Cu3Se2Cl2 (I213, no. 199)
functional: r2SCAN
cell volume per atom: 22.1 A^3/atom

PtY2Si (Amm2, no. 38)
functional: TASK
DOS within ~0.2 eV of EF: 0.505 states/eV per atom
average band velocity magnitude at EF: 3.641 10⁵ m/s

Cd4S3Te (Cm, no. 8)
functional: PBE0
energy at which optical absorption first reaches 10 per micrometre: 3.606 eV
spectral reflectance at 589 nm: 16.91 %
refractive index at a wavelength of 589 nm: 2.395
extinction coefficient k at 589 nm: 0.064
refractive index at a wavelength of 193 nm: 2.674
extinction coefficient k at 193 nm: 1.335

monoclinic Ga2S3 (Cc, no. 9), sulfur-site iodine (IS) (site 2 of 3), sublattice concentration 1/18
functional: r2SCAN
a-axis lattice constant: 11.39 Å
b-axis lattice constant: 6.526 Å
cell length c: 7.132 Å
doped-site bond distance d_avg, averaged over the 2 nearest neighbours: 2.687 Å
change in average atomic volume: 4.245 %

AgYSe2(100) surface (P-421m, no. 113), 6.6 Å thick layer
functional: PBEsol
EA: 4.05 eV

Mg7Sb (P-6m2, no. 187), neutral magnesium vacancy (VMg) (site 3 of 3), cell size N_atoms = 48
functional: PBEsol
remark: doubtful
DOS within ~0.4 eV of EF: 0.437 states/eV per atom

TaLi3SSe3 (R3m, no. 160), selenium-site chlorine (ClSe), sublattice concentration 1/12
functional: PBEsol
substitutional energy: 0.46 eV

T2-Ta5B2Si (I4/mcm), neutral B-on-Si antisite, 32-atom cell, from the pure elements
functional: HSE06
remark: doubtful: it includes the strain energy of another functional's geometry
defect formation enthalpy ΔHf: 1.60 eV

Zn4Cd6Se2Te5S3 (Pm, no. 6)
functional: PBEsol
enthalpy of formation: -0.46 eV atom⁻¹

Zr8N2O3(110) surface (C2/m, no. 12), 16.4 Å thick layer
functional: HSE03
theoretical band-gap energy: 0.00 eV

Co3IrRu2 (Amm2, no. 38)
functional: PBEsol
DOS within ~0.4 eV of EF: 1.327 states/eV per atom
spin polarization near the Fermi level: 4.31 %
highest spin moment of any atom: 0.525 μ_B

Cr23C6 (Fm-3m, no. 225), chromium-site manganese (MnCr) (3-fold site), sublattice concentration 1/23
functional: r2SCAN
substitutional energy: 0.13 eV

Bi3Zn2Ti2La4AsO4 (Fmm2, no. 42)
functional: SevenNet-l3i5 (machine-learned potential)
remark: doubtful: the cell and its end members may not have kept one structure
formation energy referenced to the P-4m2 phases of La2TiZnAs2O2 and La2TiZnBi2O2: -3.172 meV per atom

ScAl3Ge2Se2 (I4/mmm)
functional: r2SCAN
mass density: 4.521 g/cm^3
average nearest-neighbor distance: 2.646 Å
a-axis lattice constant: 5.442 Å
cell length c: 10.64 Å
average distance from Sc to its 6 nearest neighbors: 2.720 Å
average distance from Al to its 6 nearest neighbors: 2.695 Å

SrPt2Zn4 (P42/mnm), (100) surface, 11.5 Å film
functional: r2SCAN
work function φ: 4.01 eV

MoWV2S8 (P-6m2, no. 187), neutral molybdenum-on-vanadium antisite (Mo_V), relative to the pure elements, supercell of 36 atoms
functional: PBEsol
remark: doubtful: it includes the strain energy of another functional's geometry
defect formation enthalpy ΔHf: 0.25 eV

GaCoRuZr(110) surface (F-43m, no. 216), 10.8 Å thick layer
functional: LDA
remark: doubtful: it includes the strain energy of another functional's geometry
γ_surf: 2.33 J m-2

PtFe3 (P63/mmc, no. 194)
functional: r2SCAN
remark: without LO-TO splitting
ω_max(Γ): 284 cm-1

Ga5P2As2Sb(100) surface (C2, no. 5), 13.4 Å thick layer
functional: TM
remark: doubtful: it includes the strain energy of another functional's geometry
γ_surf: 1.03 J m-2

In3AuSr2(010) surface (Cm, no. 8), 7.3 Å thick layer
functional: HSE06
work function φ: 3.54 eV

1T-ZrS2 (P-3m1)
functional: HSE06+D3(BJ)
theoretical band-gap energy: 1.68 eV
experiment: band gap 1.7 eV (1T)

ZnHgCdS3 (P21, no. 4)
functional: HISS
theoretical widest band gap in the vicinity of the Fermi level: 2.357 eV
theoretical occupied-unoccupied gap: 2.357 eV

TiTl2LiCl6 (P-3m1, no. 164)
functional: MS-PBEl
theoretical band-gap energy: 0.74 eV

triclinic NbBiO4, niobium-site tantalum (TaNb) (site 2 of 2), sublattice concentration 1/4
functional: HSE06
theoretical widest band gap in the vicinity of the Fermi level: 3.876 eV
theoretical occupied-unoccupied gap: 3.876 eV
experiment: NbBiO4 (P-1): optical gap 3.36 eV (at an unstated temperature, by diffuse reflectance, on a polycrystal)

InSc2Mg(110) surface (Pmmm, no. 47), 5.2 Å thick layer
functional: r2SCAN
γ_surf: 1.15 J m-2

AlZnY2 (Fm-3m, no. 225), neutral zinc-on-aluminum antisite (ZnAl), cell size N_atoms = 32
functional: r2SCAN+SOC
DOS within ~0.4 eV of EF: 0.598 states/eV per atom

Pd6HfSc (P4/mmm, no. 123), palladium-site copper (CuPd) (next to 8 Pd and 4 Sc), sublattice concentration 1/24
functional: r2SCAN
a-axis lattice constant: 3.978 Å
cell length c: 7.893 Å
doped-site bond distance d_avg, averaged over the 12 nearest neighbours: 2.795 Å
change in average atomic volume: -0.628 %

KNaTa2S6 (Cm)
functional: PBEsol
average distance from Ta to its 5 nearest neighbors: 2.367 Å

SiAsS (P-1, no. 2)
functional: MACE-MPA-0+D3(BJ) (machine-learned potential)
softest optical mode frequency at q = 0 (negative if unstable): 81.43 cm-1

PbInRu (Imma, no. 74)
functional: PET-OMAD-S (machine-learned potential)
bulk modulus K: 101 GPa

InCuSiTe4 (I-4, no. 82), copper-site zinc (ZnCu), sublattice concentration 1/5
functional: PBEsol
remark: doubtful
substitutional energy: 0.18 eV

SrSiH6 (R-3m, no. 166)
functional: PET-OMAD-S (machine-learned potential)
cell volume per atom: 9.5 A^3/atom